Simulation summary

When orthorhombic K2PdAs2 in Cmcm is calculated with GGA-PBEsol, the volume is 27.5 Å³ per atom.
Experiment gives In0.5Ga1.5O3 (alloy, monoclinic beta-Ga2O3 type (dominant), C2/m) a band gap of 4.55 eV (film). We ran r²SCAN on Si substituting for Ga (SiGa) (site 1 of 3) in monoclinic ordered In0.5Ga1.5O3 in Cm (doped with 16.7% silicon) and found that its computed widest gap near the Fermi level is 2.123 eV and its computed gap between filled and empty levels is 0.000 eV.
When orthorhombic CoNiGeSi in Pmc21 is calculated with SevenNet-l3i5 (machine-learned potential), the lowest optical phonon at the zone centre (negative if imaginary) is 127.0 cm⁻¹.
When the (110) surface of TaNb3 in Fm-3m (7.0 Å film) is calculated with GGA-PBEsol, the density of states within about 0.2 eV of the Fermi level is 1.394 states/eV per atom.
We ran MEAM (force field) on the (10-10) surface plane of rhombohedral CoMn in R-3m (5.6 Å thick film) and found that its surface energy is 1.77 J/m².
We ran GGA-PBE on the (001) surface plane of monoclinic ordered CoGe0.5Si0.5 in P21 (13.7 Å thick film) and found that its work function is 4.47 eV.
When the (11-20) surface plane of trigonal InYAl2N4 in P3m1 (5.1 Å thick film) is calculated with GGA-PBE, the electron affinity is 3.38 eV.
We ran PET-OMAD-S (machine-learned potential) on hexagonal ordered Ta0.5Nb0.5N in P-6m2 and found that its shear modulus (Hill average) is 180.7 GPa, its Young's modulus (Hill average) is 452.7 GPa, its elastic constant C11 is 527.8 GPa, its elastic constant C12 is 201.6 GPa, its elastic constant C13 is 187.2 GPa and its elastic constant C33 is 538.8 GPa.
We ran GGA-PBEsol on the (11-20) surface plane of rhombohedral PbCdSeTe in R3m (8.5 Å thick film) and found that its computed smallest direct gap is 1.298 eV.
We ran r2SCAN+rVV10 on trigonal ordered WS0.75Se1.25 in P3m1 and found that its computed widest gap near the Fermi level is 0.868 eV and its computed gap between filled and empty levels is 0.868 eV.
When a (100) surface slab of silica (~8 Å thick, outermost O replaced by S) is calculated with HSE06@PBE, the ionization potential is 4.96 eV.
When the (11-20) surface plane of trigonal Cs2PtC2 in P-3m1 (8.6 Å thick film) is calculated with r²SCAN, the ionization potential is 2.06 eV.
When Sb substituting for Se (SbSe) (site 2 of 4) in trigonal Cd3Hg3S2Se4 in P3m1 (doped with 25% antimony) is calculated with r²SCAN, the lattice constant a is 4.281 Å, the lattice constant c is 21.76 Å, the mean distance from the doped site to its 4 nearest neighbours is 2.821 Å and the change in volume per atom is 2.293 %.
We ran GGA-PBE on orthorhombic CoMg4O5 in Immm and found that its computed band gap is 0.00 eV.
When Ge substituting for Sb (GeSb) (site 1 of 5) in monoclinic ordered Ga0.4Al0.6Sb in Cm (on 1 of 15 sublattice sites) is calculated with r²SCAN, the lattice constant a is 7.524 Å, the lattice constant b is 4.348 Å, the lattice constant c is 17.82 Å, the mean distance from the doped site to its 4 nearest neighbours is 2.478 Å and the change in volume per atom is -1.502 %.
We ran MACE-MPA-0 (machine-learned potential) on cubic TlAs in F-43m and found that its volume is 31.0 Å³ per atom.